{"formula": "LaRh2Li4", "sg": "I4/mmm", "xc": "r2SCAN+SOC", "density of states within about 0.2 eV of the Fermi level [states/eV per atom]": 0.788}
{"formula": "Cs₂WBr₆", "sg": "Fm3̄m", "xc": "DFT-r2SCAN", "remark": "doubtful: a missing or small moment may come from starting with too little spin, or none", "density [g/cm³]": 4.943, "mean distance to the nearest neighbour [Å]": 2.820, "lattice constant a [Å]": 10.77, "mean distance from the W site to its 6 nearest neighbours [Å]": 2.537, "lab value": "a = 10.733 Å (diffraction)"}